DFT results

crystal  symmetry  system  theory  remark  result  measured
aragonite CaCO$_3$  Pnma, orthorhombic  -  DFT (r2SCAN)  -  electronic permittivity 2.76; ionic permittivity 6.33; refractive index 1.66; birefringence 0.159; reflectance below the gap 0.062; electronic polarisability 4.95 Å³ per formula unit  refractive index = 1.633 (aragonite, single crystal, at 589 nm, mean of principal indices), size of the birefringence = 0.155 (aragonite, at 589 nm); CaCO3 (R-3c): electronic permittivity = 2.63 (in the basal plane, infrared reflectance)
TiFeRhAl  F$\bar{4}$3m, cubic  -  HSE06 with spin–orbit coupling  -  undoped Seebeck coefficient with scattering by density of states (900 K) 671 μV/K  -
Cu2InAlS4  I-4  electrons  HSE06 with spin–orbit coupling  -  highest power factor over relaxation time (300 K) 1.9 ×10¹⁰ W/(m K² s); highest power factor over relaxation time (600 K) 5.1 ×10¹⁰ W/(m K² s); highest power factor over relaxation time (900 K) 8.9 ×10¹⁰ W/(m K² s)  -
MgZnS$_2$  Cm, monoclinic  -  DFT (r2SCAN)  signs depend on the cell's orientation  electrons' part of the Pockels coefficient (r11) -0.96 pm/V; electrons' part of the Pockels coefficient (r23) 0.77 pm/V; electrons' part of the Pockels coefficient (r42) 0.79 pm/V; electrons' part of the Pockels coefficient (r21) 0.43 pm/V; electrons' part of the Pockels coefficient (r31) 0.54 pm/V; electrons' part of the Pockels coefficient (r53) 0.53 pm/V  -
SrHfO$_3$  Pnma, orthorhombic  absolute temperature 600 K  DFT (r2SCAN)  -  cubic forces at classical thermal displacements percent of harmonic 20; four phonon percent of heat carrying phonons scattering 18; tunnelling percent of conductivity 28  -
BiGaRh$_2$S$_6$  P2$_1$/m, monoclinic  n-type conduction  r2SCAN with spin–orbit coupling  The undoped crystal's own electrons and holes change the coefficient by 10 μV/K or more up to 10¹⁸ per cm³ at 600 K and up to 10¹⁹ at 900 K, and the second set's often at heavier doping and lower temperature too. Those values hang on the gap, and on giving electrons and holes the same relaxation time. r2SCAN usually makes a gap too narrow. HSE06 gives these bands a gap of 1.55 eV  Seebeck coefficient at 900 K (doping 1e+18 per cm³) -158 μV/K; Seebeck coefficient at 900 K (doping 1e+19 per cm³) -459 μV/K; Seebeck coefficient at 900 K (doping 1e+20 per cm³) -322 μV/K; Seebeck coefficient at 900 K (doping 1e+21 per cm³) -134 μV/K  -
Na$_2$S$_4$O$_6$·2H$_2$O  C2, monoclinic  -  DFT (r2SCAN)  -  elastic constant (C11) 29.8 GPa; elastic constant (C12) 10.3 GPa; elastic constant (C13) 19.2 GPa; elastic constant (C22) 37.4 GPa; elastic constant (C23) 13.5 GPa; elastic constant (C33) 47.7 GPa  -
Ca$_3$N$_2$  C2/m, monoclinic  n-type conduction  HSE06 with spin–orbit coupling  -  Seebeck coefficient at 300 K (doping 1e+18 per cm³) -338 μV/K; Seebeck coefficient at 300 K (doping 1e+19 per cm³) -155 μV/K; Seebeck coefficient at 300 K (doping 1e+20 per cm³) -45 μV/K  -
AsS$_2$  C2, monoclinic  -  r2SCAN and r2SCAN+rVV10  -  largest Pockels coefficient 14.1 pm/V; largest n3r 285 pm/V; largest n3r over the permittivity along the field 23.6 pm/V  -
CaMg2As2  P-3m1  -  DFT (r2SCAN)  -  isochoric specific heat at 298 K 0.484 J/(g K)  -
Ag3Hg2In3Te8  P-4  -  r2SCAN+rVV10  -  energy above hull 3 meV/atom; cohesive energy 2.72 eV/atom; density 6.43 g/cm³; formation energy with spin-orbit coupling -0.282 eV/atom  -
SrSiTeO$_6$  P312, trigonal  positive charge carriers (holes)  r2SCAN with spin–orbit coupling  The holes are so heavy that they may hop rather than move in bands, which the calculation assumes  Seebeck coefficient at 600 K (doping 1e+18 per cm³) 884 μV/K; Seebeck coefficient at 600 K (doping 1e+19 per cm³) 686 μV/K; Seebeck coefficient at 600 K (doping 1e+20 per cm³) 488 μV/K; Seebeck coefficient at 600 K (doping 1e+21 per cm³) 289 μV/K  -
DyBi2O4Cl  P4/mmm  -  r2SCAN with spin–orbit coupling  -  undoped conductivity over relaxation time (a, 900 K) 0.00023 ×10¹⁸ per Ω m s; undoped conductivity over relaxation time (c, 900 K) 0.00013 ×10¹⁸ per Ω m s  -
NbTe4  P4/mcc  holes  r2SCAN with spin–orbit coupling  The undoped crystal's own electrons and holes change the coefficient by 10 μV/K or more up to 10²¹ per cm³ at 300 K, up to 10²¹ at 600 K and up to 10²¹ at 900 K, and the second set's often at heavier doping and lower temperature too. Those values, of which some even have their sign reversed, hang on the overlap, and on giving electrons and holes the same relaxation time. r2SCAN can close a real gap. HSE06 gives these bands no gap  Seebeck coefficient at 300 K (doping 1e+18 per cm³) -9 μV/K; Seebeck coefficient at 300 K (doping 1e+19 per cm³) -9 μV/K; Seebeck coefficient at 300 K (doping 1e+20 per cm³) -9 μV/K; Seebeck coefficient at 300 K (doping 1e+21 per cm³) -13 μV/K  -
ZnIr5Mg2B2  P4/mbm, #127  -  DFT (r2SCAN)  -  vibrational free energy (50 K) 44 meV/atom; vibrational free energy (100 K) 41 meV/atom; vibrational free energy (200 K) 26 meV/atom; vibrational free energy (298 K) 1 meV/atom; vibrational free energy (600 K) -116 meV/atom; vibrational free energy (1000 K) -329 meV/atom  -
PrP$_5$  P2$_1$/m, monoclinic  -  r2SCAN with spin–orbit coupling  The undoped crystal's own electrons and holes change the coefficient by 10 μV/K or more up to 10¹⁸ per cm³ at 300 K, up to 10²⁰ at 600 K and up to 10²⁰ at 900 K, and the second set's often at heavier doping and lower temperature too. Those values, of which some even have their sign reversed, hang on the gap, and on giving electrons and holes the same relaxation time. r2SCAN usually makes a gap too narrow. In the DFT code and without spin-orbit coupling, HSE06 gives these bands a gap of 0.53 eV  undoped conductivity over relaxation time (300 K) 0.086 ×10¹⁸ per Ω m s; undoped conductivity over relaxation time (600 K) 0.91 ×10¹⁸ per Ω m s; undoped conductivity over relaxation time (900 K) 2.6 ×10¹⁸ per Ω m s  -